## MnPd [C2/m], at 6 GPa
DFT-PBEsol results
average volume per atom: 13.5 Å³/atom
lab value: MnPd (P4/mmm) at ambient pressure: volume 14.84 Å³/atom (diffraction)

## rhombohedral Pb2ZrSnO6 (lead zirconium tin oxide) [R3m]
DFT (LDA) results
average volume per atom: 13.8 Å³/atom

## Ga2AsP [Cm], +1% uniaxial strain along [001]
DFT-PBEsol results
average volume per atom: 21.4 Å³/atom

## hexagonal lithium iron(III) oxide [P63mc], +1.5% biaxial strain in the (0001) plane
rigid-ion Morse (force field) results
remark: not the ground state
average volume per atom: 8.8 Å³/atom

## rhombohedral ScSbSe2Te [R3m]
PBE+D3(BJ) results
average volume per atom: 26.6 Å³/atom

## orthorhombic intermetallic LaHfCoAu [Amm2]
DFT-PBEsol results
average volume per atom: 20.2 Å³/atom

## Cu2O [Pn-3m], +3% uniaxial strain along [110]
DFT-PBE results
average volume per atom: 13.6 Å³/atom
lab value: unstrained Cu2O (Pn-3m): volume 12.96 Å³/atom (diffraction)

## tetragonal InGaN2 (indium gallium nitride) [P-4m2], +2% uniaxial strain along [110]
GFN1-xTB (tight binding) results
average volume per atom: 14.9 Å³/atom